Computed values

formula; symmetry; case; theory; remark; result; lab value
Cd5Zn2Te7; R3m; -; HISS; -; "computed width of the largest electronic gap close to E_F 1.877 eV; computed E_LUMO − E_HOMO 1.877 eV"; -
ZnAs2; I4_122, No. 98; neutral As vacancy, calculated in a cell of 24 atoms; WC; -; "computed width of the largest electronic gap close to E_F 0.537 eV; computed E_LUMO − E_HOMO 0.000 eV"; undoped ZnAs2 (P21/c): band gap = 0.98 eV (300 K, exciton line in transmission plus binding energy)
GaAl2P2Sb; I-4m2, No. 119; In on the Al site, on 1 of 10 sublattice sites; HSE06 hybrid DFT; -; "computed width of the largest electronic gap close to E_F 1.599 eV; computed E_LUMO − E_HOMO 1.599 eV"; -
1T-HfS2; P-3m1; Ga substituting for Hf, 1 in 9; rVV10; -; "computed width of the largest electronic gap close to E_F 0.477 eV; computed E_LUMO − E_HOMO 0.000 eV"; undoped HfS2 (P-3m1): band gap = 1.96 eV (indirect)
YGe2TaO8; I-4, No. 82; -; WC; -; "computed width of the largest electronic gap close to E_F 3.434 eV; computed E_LUMO − E_HOMO 3.434 eV"; -
perovskite ZnGeO3; Pnma, No. 62; Cu on the Ge site, on 1 of 8 sublattice sites; HISS; -; "computed width of the largest electronic gap close to E_F 2.855 eV; computed E_LUMO − E_HOMO 1.776 eV; net spin magnetization integrated over the cell 1 μB; maximum spin magnetic moment on a single atom 0.547 μB"; -
Zn2SiO4; I-42d; Se substituting for Si, 1 in 6; r2SCAN meta-GGA; -; "computed width of the largest electronic gap close to E_F 1.968 eV; computed E_LUMO − E_HOMO 1.968 eV"; undoped Zn2SiO4 (willemite, R-3): band gap = 5.4 eV
ZnGa4GeN6; Cm, No. 8; -; DD-r²SCANH; -; "computed width of the largest electronic gap close to E_F 3.133 eV; computed E_LUMO − E_HOMO 3.133 eV"; -
CdZn2S2Se; R3m, No. 160; neutral Se vacancy, calculated in a cell of 24 atoms; HSE12; doubtful: the k-mesh, or the interpolation on it, may be too coarse; "computed width of the largest electronic gap close to E_F 2.469 eV; computed E_LUMO − E_HOMO 2.469 eV"; -
tetradymite Bi2Te2S; -; Si on the Bi site, on 1 of 14 sublattice sites; HSE06+D3; -; "computed width of the largest electronic gap close to E_F 0.454 eV; computed E_LUMO − E_HOMO 0.454 eV; net spin magnetization integrated over the cell 1 μB; maximum spin magnetic moment on a single atom 0.153 μB"; undoped Bi2Te2S (R-3m): band gap = 0.22 eV (polycrystal, from the Seebeck coefficient against temperature)
CaTi2O4-type MgAl2O4; -; Cd on the Al site, on 1 of 20 sublattice sites; GW (G₀W₀@r²SCAN); -; "computed width of the largest electronic gap close to E_F 5.192 eV; computed E_LUMO − E_HOMO 1.997 eV"; -
KAg2PSe4; I-42m; -; HSE06 hybrid DFT; -; "computed width of the largest electronic gap close to E_F 1.446 eV; computed E_LUMO − E_HOMO 1.446 eV"; -